| formula | space group | case | functional | result | expt. |
|---|---|---|---|---|---|
| InAlO3 | #161 | biaxially strained by +2.25% in the (0001) plane | PBEsol | lowest optical-branch frequency at the BZ center (negative for an imaginary mode) 137.2 1/cm | - |
| 3R-InSe | - | - | r2SCAN+D3(BJ)-ATM | elastic tensor component C33 28.36 GPa; elastic tensor component C44 8.59 GPa; isotropic Poisson ratio (VRH) 0.262 | C33 = 36 GPa |